Calculated properties

tetragonal As4 Be1 Cd1 Ge2 in I$\bar{4}$, (001) slab, terminated by a half layer of CdGe over 2 As, from the bulk band edges; HSE06; ionization potential: 4.48 eV
β-BaV$_2$(P$_2$O$_7$)$_2$, (010) slab, terminated by a half layer of Ba over O, from the bulk band edges; HSE06; ionization potential: 5.80 eV
monoclinic Cu1 Ga1 S1 Te1 in Cc, (010) slab, terminated by Cu over TeS, from the bulk band edges; HSE06; ionization potential: 5.56 eV
monoclinic Ca2 O6 Sc1 Ta1 in P2$_1$/m, (10$\bar{1}$) slab, terminated by CaO$_2$ over Ca, from the bulk band edges; r2SCAN; ionization potential: 5.33 eV
tetragonal Ge1 S1 in P4/nmm, (101) slab, terminated by Ge over S, from the bulk band edges; r2SCAN+rVV10; ionization potential: 4.51 eV [measured: Ge1 S1 (orthorhombic layered, Pnma): ionisation energy 5.74 eV (XPS)]
tetragonal As1 Be1 Li1 in P4/nmm, (001) slab, terminated by Li over As, from the bulk band edges; HSE06; ionization potential: 3.39 eV
monoclinic Ca1 Sr5 Te6 in C2/m, (131) slab, terminated by Ca1 Sr5 Te6 over Ca1 Sr5 Te6, from the bulk band edges; r2SCAN+rVV10; ionization potential: 4.68 eV
trigonal Ca1 P2 Zn2 in P$\bar{3}$m1, (10$\bar{1}$2) slab, terminated by P over Zn, from the bulk band edges; HSE06; ionization potential: 4.74 eV [measured: Ca1 P2 Zn2 (P-3m1): ionisation energy 5 eV (powder, photoelectron yield spectroscopy)]